Calculated properties

Formula & Symmetry & Case & Functional & Remark & Result & experiment \\
\hline
PtC8S4F12 & P21/c & - & r2SCAN+D4 & - & net moment 0.0 μB per atom & - \\
rhombohedral Pd₂₀Te₇(112̄3) surface & R3̄, #148 & - & DFT (r2SCAN) & - & work function 4.7 eV & - \\
orthorhombic Mn₁₁Sn₈ & Pnma, #62 & - & DFT (r2SCAN) & - & largest atomic moment 3.99 μB; magnetisation 1.31 T; size of the spin polarisation at Fermi level 41 %; lead of parallel spins over the best other order 8 meV per magnetic atom & - \\
KSmF4 & Pnma & - & DFT (r2SCAN) & - & energy of formation -4.0 eV per atom & - \\
monoclinic Li₂O₃Pd & C2/m, #12 & - & r2SCAN+rVV10 & - & computed least direct gap 1.99 eV & band gap 2.29 eV (UV-vis diffuse reflectance) \\
CuAu-ordered GaInP₂ & P4̄m2, #115 & - & DD-r2SCANH with spin-orbit coupling & - & excess of the least direct gap over the band gap by DD-r2SCANH 0.00 eV & - \\
tetragonal CuHgSe₂(102) surface & I4̄2d, #122 & - & r2SCAN+rVV10 & - & work function 5.7 eV & - \\
Pd4Cu3 & C2/m & (100) surface & DFT (r2SCAN) & - & surface energy 1.7 J/m² & - \\
Nd2ThSi4 & Immm & - & DFT (r2SCAN) & 4f moments left out & net moment 0.0 μB per atom & - \\
AgRhTe4 & P2/m & - & DFT (r2SCAN) & - & computed band gap 0.0 eV & - \\
ZnGeTeO6 & P42nm & - & DD-r2SCANH with spin-orbit coupling & - & computed band gap 3.6 eV & - \\
hexagonal S₁₆ScW₇ & P6̄m2, #187 & - & HSE06+D3 & - & density 7.42 g/cm³; energy above competing phases 141 meV/atom & - \\